When H₂BPO₅ [P1, No. 1] is calculated with HSE06, the calculated band gap Eg is 8.66 eV.

We ran r²SCANh on Y₄C₃ [I4̄3d, No. 220] and found that its calculated band gap Eg is 1.24 eV.

We ran r²SCAN on CoTc₂MoTi₂ [P3̄m1, No. 164] and found that its bulk modulus is 220 GPa.

When Ta₂O₅ [C222₁, No. 20] is calculated with r²SCAN, the V/N is 12.2 Å³ per atom. Measurements on Ta2O5 (Pmmm) find a volume of 12.73 Å³/atom (diffraction).

We ran r²SCAN on Au₄Nb₂Ta₇C₆ [P2/m, No. 10] and found that its net magnetic moment μ is 0.00 Bohr magnetons per atom.

We ran r²SCAN on Pb₂Ga₁₄La₃ [I4/mmm, No. 139] and found that its bulk modulus is 45 GPa.

We ran r²SCAN+U+rVV10 on CuPdN₄O₁₂ [P2₁, No. 4] and found that its crystal density is 2.98 g cm⁻³ and its energy relative to competing phases is 19 meV atom⁻¹.

When AgCr2Se4 [R-3m] is calculated with r²SCAN, the max. atomic moment is 2.95 μ_B, the μ0M is 0.38 T, the magnitude of the spin polarisation of the Fermi-level density of states is 65 % and the energy by which FM order is favored over the best competing order is 7 meV per magnetic atom.

When a neutral nitrogen vacancy (V_N) in WLiN₂ [P6₃/mmc, No. 194] is calculated with r²SCAN, the M_tot(with vacancy) − M_tot(pristine) is -6.28 μ_B.

When Sr2MgCdAs2Se [R3m] is calculated with r²SCAN, the formation energy from the elements is -1.38 eV atom⁻¹.

When TaSc₆Te₇I₇ [P3, No. 143] is calculated with r²SCAN+D4, the interlayer sliding barrier is 1.35 meV Å⁻² and the interlayer sliding barrier (at the harder gap if there are two) is 1.35 meV Å⁻².

We ran r²SCAN on the (11-24) surface of CaAl3 [P63/mmc] and found that its E_surf is 0.86 J m-2.